α-titanium (11-20) surface (No. 194), film 5.8 angstroms in thickness by GGA-PBEsol → work function 3.23 eV [measured: Ti (P63/mmc): work function = 4.33 eV]
Ba4HgCdSn2 (10-10) surface (No. 166), film 8.7 angstroms in thickness by r²SCAN+rVV10 → work function 2.80 eV
TlGaSeTe, As replacing Te in a sheet, 25% As doping by GGA-PBEsol (remark: doubtful) → work function 4.96 eV
PtPdGe2 (010) surface (No. 31), film 11.4 angstroms in thickness by r²SCAN → work function 4.74 eV
D1a WNi4 (110) surface, film 8.0 angstroms in thickness by vdW-DF → work function 4.05 eV
MnP-type nickel germanide (001) surface, film 11.5 angstroms in thickness by GGA-PBE → work function 4.39 eV
SnCuO2 (No. 99), 2D sheet, 1L by LDA (remark: doubtful) → work function 5.25 eV
Na2Au (I4/mcm), (101) surface, 4.3 Å film by vdW-DF-cx → work function 2.40 eV
NiSe (P4/nmm), sheet, 4 layers by PBE+D3(BJ) → work function 4.84 eV
KCoMnAs2 (100) surface (No. 119), film 7.6 angstroms in thickness by GGA-PBEsol → work function 3.79 eV
CuO (cupric oxide) (No. 131), (101) slab, film 10.2 angstroms in thickness by GGA-PBE → work function 5.42 eV [measured: CuO (C2/c): work function = 5.34 eV (photoelectric threshold of semiconductor, surface possibly not fully clean)]
YB2C2 (101) surface (No. 127), film 8.8 angstroms in thickness by GGA-PBEsol → work function 3.51 eV
fcc nickel (111) surface, film 6.1 angstroms in thickness by LDA → work function 5.12 eV [measured: work function = 5.24 eV (single crystal, (111) face, recommended from several methods)]
fluorite-type CoSi2 (Fm-3m), (111) surface, 12.3 Å film by GGA-PBEsol → work function 5.06 eV [measured: CoSi2 (Fm-3m): work function = 4.77 eV (photoemission in ultrahigh vacuum)]
hexagonal lutetium disilicide (11-20) surface, film 10.2 angstroms in thickness by GGA-PBEsol → work function 3.92 eV
ZrNbBSi (11-20) surface (No. 160), film 6.8 angstroms in thickness by GGA-PBE → work function 4.03 eV